Calculated properties

- Cr₅PtNi₄ (space group P4/mmm): PBEsol volume 11 Å³/atom
- NiFe (space group R3̄m): PET-OMat-S (machine-learned potential) volume 11 Å³/atom [lab value: NiFe (P4/mmm): volume 11.49 Å³/atom (diffraction)]